| Crystal | Symmetry | System | Theory | Remark | Result | observed |
|---|---|---|---|---|---|---|
| orthorhombic WMoS3Se | #44 | Fe dopant on a Mo site (site 1 of 2), 1 out of 4 | r2SCAN+D3(BJ) | - | cell spin magnetic moment 2.093 μ_B; highest spin magnetic moment among all atomic sites 2.471 μ_B | - |
| SrAgAl6 | P4/mmm | - | DFT-PBEsol | - | density of electronic states g(E) within roughly 0.4 eV on either side of the Fermi level 0.272 states/eV per atom | - |
| tetragonal Sc4CSb2 | #139 | neutral missing Sc atom (14-fold site), supercell size: 35 atoms, reference: pure elements | r2SCAN+D3(BJ)-ATM | - | formation energy 1.92 eV | - |
| orthorhombic BaSrCa2Zn2N4 | #38 | - | r2SCAN+SOC | - | electron effective mass 0.39 m₀ | - |
| (11-20) hexagonal SrAuP surface | #187 | 8.5 Å thick | vdW-DF2 | - | EA 2.94 eV | - |
| (100) monoclinic Mg5HfAu6 surface | #12 | 20.9 Å thick | DFT-PBEsol | - | density of electronic states g(E) within roughly 0.2 eV on either side of the Fermi level 0.386 states/eV per atom | - |
| tetragonal CaMgSb | #139 | Hf dopant on a Ca site, 1 out of 18 | DFT-r2SCAN | doubtful | energy of substitution 2.08 eV | - |
| CdSn7O8 | Pmm2 | - | vdW-DF3-opt2 | - | density of electronic states g(E) within roughly 0.4 eV on either side of the Fermi level 0.112 states/eV per atom | - |
| BeHgS2 | R3m | (11-20) surface, 9.3 Å film | DFT (LDA) | - | ionization potential 5.87 eV | - |
| tetragonal Nb2Te | #129 | S dopant on a Te site, 1 out of 8 | r2SCAN+D3(BJ) | - | cell parameter a 3.450 Å; cell parameter along the c axis 10.62 Å; avg. dopant–NN distance (5 neighbors) 2.553 Å; relative change in mean atomic volume -1.215 % | - |
| Ag5ZnSb | P4/mmm | Li substituting for Zn, 1 in 4 | DFT-HSE06 | - | energy of substitution -0.33 eV | - |
| hexagonal titanium(II) sulfide (TiS) | #187 | N dopant on a S site, 1 out of 18 | r2SCAN+rVV10 | - | energy of substitution 1.49 eV | - |
| scheelite yttrium niobate | - | In dopant on an Y site, 1 out of 8 | DFT-HSE06 | - | calculated largest energy gap near the Fermi level 5.039 eV; calculated energy separation between the highest filled and lowest empty states 5.039 eV | undoped YNbO4 (C2/c): band gap 4.1 eV (powder, absorption edge and luminescence excitation) |
| (001) orthorhombic Nb3CN2 surface | #71 | 9.4 Å thick | DFT-PBEsol | - | specific surface energy 2.12 J m⁻² | - |
| (100) tetragonal Cd2Hg2ZnS5 surface | #119 | 6.1 Å thick | DFT-PBEsol | - | specific surface energy 0.40 J m⁻² | - |
| orthorhombic Ti3Si | #63 | Bi dopant on a Si site, 1 out of 8 | DFT-PBEsol | - | density of electronic states g(E) within roughly 0.4 eV on either side of the Fermi level 1.098 states/eV per atom | - |